First-principles data

According to rVV10, SnZnS2 (Pm) has an atomic volume of 26.0 Å³/atom.
At the GGA-PBEsol level, Bi2NiCoIn2 (R3m, rhombohedral) (+1.5% axial strain in the [0001] direction) shows an atomic volume of 21.1 Å³/atom.
At the r²SCAN+rVV10 level, Fe2SSe (P-6m2, hexagonal) shows an atomic volume of 13.1 Å³/atom.
According to GGA-PBE, ZnSiO3 ilmenite (+0.75% axial strain in the [1-100] direction) has an atomic volume of 9.4 Å³/atom. In experiments on unstrained ZnSiO3 (C2/c), the volume is 11.05 Å³/atom (diffraction).
According to PET-OMat-S (machine-learned potential), Cu2Rh (P-3m1, trigonal) has an atomic volume of 12.8 Å³/atom.
According to PBE+D3(BJ), Zn2N (R-3m, rhombohedral) has an atomic volume of 12.0 Å³/atom.
At the PBE+D4 level, Al3N2P (Amm2, orthorhombic) (remark: doubtful: it relaxed to a cell whose proportions differ from the given one's by over 8%) shows an atomic volume of 16.9 Å³/atom.
At the r²SCAN level, CdPbSeTe (R3m, rhombohedral) (at 6 GPa) shows an atomic volume of 26.2 Å³/atom.
At the LDA level, GaGeSbS4 (I-4m2) shows an atomic volume of 19.9 Å³/atom.
According to GGA-PBEsol, AlScN2 (Pmmn, orthorhombic) has an atomic volume of 9.8 Å³/atom.
According to SCAN, V3NbO8 (Cmmm, orthorhombic) has an atomic volume of 10.3 Å³/atom.
At the PET-OMat-S (machine-learned potential) level, InGa2AlP4 (Pm) shows an atomic volume of 22.2 Å³/atom.
At the LDA level, α-cristobalite GeO2 (P41212, tetragonal) shows an atomic volume of 13.8 Å³/atom. As measured, GeO2 (P42/mnm) has a volume of 9.22 Å³/atom (diffraction).
According to MACE-MPA-0 (machine-learned potential), rhodochrosite (MnCO3) (+1% (10-10) biaxial strain) has an atomic volume of 11.1 Å³/atom. Experiment gives unstrained MnCO3 (R-3c) a volume of 10.32 Å³/atom (diffraction).
According to PET-OMat-S (machine-learned potential), GaIn3 (Cmmm, orthorhombic) (-1.5% (100) biaxial strain) has an atomic volume of 25.1 Å³/atom.
At the PBE+U level, NiCu2O2F (P-3m1, trigonal) shows an atomic volume of 10.3 Å³/atom.